First-principles data

| formula | symmetry | system | experimental value | method | result |
|---|---|---|---|---|---|
| Sc₂TcCu | Fm3̄m | - | - | r²SCAN, harmonic | frequency of the lowest-lying optic mode at the Brillouin-zone centre (r²SCAN, imaginary taken as negative) 145 1/cm; r2SCAN wavenumber of the highest optical mode at Γ excluding the non-analytical term 261 1/cm; lowest cell-doubling phonon frequency (r2SCAN, negative if imaginary) 105 1/cm; frequency of the most unstable phonon mode from r2SCAN (negative, or 0 if all modes are stable) 0 1/cm; ω_max (r2SCAN) 285 1/cm; average phonon frequency ⟨ω⟩ calculated with r2SCAN 171 1/cm |
| RaNiO₃ | P6₃/mmc | temperature: 300 | - | r2SCAN | r2SCAN-BTE phonon thermal conductivity at 300 K, maximised over all directions 57.18 W/mK; lattice contribution to the thermal conductivity at 300 K (directional average, single isotope per element, r2SCAN + BTE) 22.87 W/mK; 4-phonon to total scattering rate ratio for heat-carrying modes (phonon BTE, r2SCAN, 300 K) 13.1 %; phonon mean free path at 50% cumulative lattice thermal conductivity at 300 K (BTE, r2SCAN) 39.1 nm; lattice thermal conductivity along the a axis at 300 K from the Boltzmann transport equation with r2SCAN 3.49 W/mK; b-axis lattice thermal conductivity at 300 K from the Boltzmann transport equation with r2SCAN 3.49 W/mK |
| tetragonal BiOCl | - | - | smallest direct gap 3.5 eV (298 K, optical absorption) | HSE06 | computed Eg (direct) 4.12 eV |
| α-Fe₂O₃ | R3̄c | - | - | Meep, on r²SCAN with the gap of HSE06 | ER of the wire-grid polarizer (WGP) at 193 nm 23.0 dB; wire grid polarizer transmission (193 nm) 27 % |
| BeGaAsTe | Pna21 | - | - | r²SCAN, of the electrons alone, at long wavelengths | Δn 0.186; refractive index 3.008 |
| RhSn₃ | Cmce | - | - | r2SCAN | D_calc 8.71 g/cm^3; energy relative to the most stable decomposition products 37 meV/atom; E_coh 4.07 eV atom⁻¹; density of states at the Fermi energy 0.29 per eV per atom |
| KNa₅AlAs₃ | P1̄ | - | - | r2SCAN | D_calc 2.70 g/cm^3; energy relative to the most stable decomposition products 31 meV/atom; E_coh 2.45 eV atom⁻¹ |
| calcium-ferrite-type CaCo₂O₄ | - | - | - | HSE06 | computed Eg (direct) 3.55 eV |
| ScGeO | P4/nmm | (001) surface | - | r2SCAN | work function φ 4.97 eV |
| MgSn2Te3 | P-3m1 | - | - | HSE06 | computed Eg (direct) 0.58 eV |
| Cd₃MnO₄ | Pmn2₁ | - | - | r²SCAN+U, harmonic | r2SCAN+U mean vibrational frequency of the oxygen sublattice 386 1/cm |
| SnSe | Ama2 | (010) surface | SnSe (orthorhombic (GeS-type, Pnma)): ionisation energy 4.92 eV ((100) face, XPS secondary cut-off) | r2SCAN | valence band maximum below the vacuum level 4.59 eV |